First-principles data

Q: What does r²SCAN give for triclinic F27 Nb4 Sc4 [P-1]?
A: The cell volume per atom is 14 Å3/atom.

Q: What does r2SCANh give for triclinic Au1 Ca16 O48 Ti15 [P-1]?
A: The cell volume per atom is 11 Å3/atom.

Task: estimate the r²SCAN result for tetragonal Ir3 Nb1 Ti1 [I4mm].
Answer: cell volume per atom 15 Å3/atom

Task: estimate the r2SCAN+rVV10 result for monoclinic Mg1 O3 Rb4 [P21/c].
Answer: cell volume per atom 21 Å3/atom

Q: What does r2SCAN+rVV10 give for rhombohedral H3 K8 O1 [R-3m]?
A: The cell volume per atom is 35 Å3/atom.

Q: What does r2SCAN+U give for monoclinic Cu7 Gd1 La23 Mn1 O48 [Cm]?
A: The cell volume per atom is 15 Å3/atom.

Task: estimate the r²SCAN result for monoclinic Mg2 N3 P1 [Cc].
Answer: cell volume per atom 11 Å3/atom
When Mg2 N3 P1 (Cmc21) is measured, the volume is 10.87 Å³/atom (diffraction).

Task: estimate the r2SCAN+U result for Ba8Cu4(NO4)(AsO4)7 [Pm].
Answer: cell volume per atom 17 Å3/atom

Q: What does r²SCAN give for rhombohedral Al4 Au1 Cu3 O8 [R-3m]?
A: The cell volume per atom is 10 Å3/atom.

Task: estimate the r²SCAN result for monoclinic Al18 Ga4 Mg2 Na2 Ni1 O41 Ti2 [Cm].
Answer: cell volume per atom 10 Å3/atom

Task: estimate the r²SCAN result for orthorhombic B9 Cr2 Mn7 Si2 [Cmcm].
Answer: cell volume per atom 9 Å3/atom

Task: estimate the r2SCAN+rVV10 result for Ba2BiAlS5 [Pnma].
Answer: cell volume per atom 27 Å3/atom

Task: estimate the HSE result for tetragonal Cu1 Ga1 Si1 Te4 [I-4].
Answer: cell volume per atom 29 Å3/atom

Task: estimate the r²SCAN result for monoclinic Ba1 Cu1 Ge1 [C2/m].
Answer: cell volume per atom 27 Å3/atom

Q: What does r²SCAN give for tetragonal Al4 Cu1 Pt1 [P4/mmm]?
A: The cell volume per atom is 16 Å3/atom.

Task: estimate the r²SCAN result for tetragonal Al3 Ge3 N1 Na4 O14 [P-4].
Answer: cell volume per atom 15 Å3/atom

Task: estimate the r²SCAN result for Mo3Ge2N2 [P-6m2].
Answer: cell volume per atom 13 Å3/atom

Task: estimate the r2SCAN+rVV10 result for tetragonal Se2 Si1 [I-42d].
Answer: cell volume per atom 26 Å3/atom
As measured, Se2 Si1 (Ibam) has a volume of 28.28 Å³/atom (diffraction).

Q: What does r2SCANh give for triclinic Bi7 O48 Pd1 Pt1 Sc7 Sr16 [P1]?
A: The cell volume per atom is 13 Å3/atom.

Task: estimate the r2SCAN+rVV10 result for Sn3Se4S [C2/m].
Answer: cell volume per atom 32 Å3/atom

Q: What does SCAN give for Sr3LaAlNb4SiO14 [P21]?
A: The cell volume per atom is 13 Å3/atom.

Q: What does r²SCAN give for cubic Al1 Fe2 Hf1 [Fm-3m]?
A: The cell volume per atom is 14 Å3/atom.

Q: What does r²SCAN give for orthorhombic Co4 Ir5 [Immm]?
A: The cell volume per atom is 13 Å3/atom.

Task: estimate the r²SCAN result for tetragonal Al2 Ba1 Pd4 Si2 [P4/mmm].
Answer: cell volume per atom 17 Å3/atom

Task: estimate the r²SCAN result for cubic Lu1 O1 [Fm-3m].
Answer: cell volume per atom 13 Å3/atom

Q: What does r²SCAN give for orthorhombic Co1 Nb1 Ni1 Si2 Ti1 [Pmn21]?
A: The cell volume per atom is 13 Å3/atom.

Q: What does r²SCAN give for tetragonal In3 Rh2 Sb1 [I-4m2]?
A: The cell volume per atom is 21 Å3/atom.

Task: estimate the r2SCAN+rVV10 result for tetragonal As27 Ga11 Mg8 Sn8 [I-4m2].
Answer: cell volume per atom 25 Å3/atom

Task: estimate the r2SCAN+rVV10 result for In3Te2 [P-3m1].
Answer: cell volume per atom 30 Å3/atom

Q: What does r²SCAN give for rhombohedral Ni1 Te2 Zr2 [R-3m]?
A: The cell volume per atom is 25 Å3/atom.

Q: What does HSE give for Hg8Cd7PdO16 [P21/c]?
A: The cell volume per atom is 16 Å3/atom.

Q: What does r²SCAN give for monoclinic Ba10 Cu1 K4 Nb15 O50 [P2/m]?
A: The cell volume per atom is 15 Å3/atom.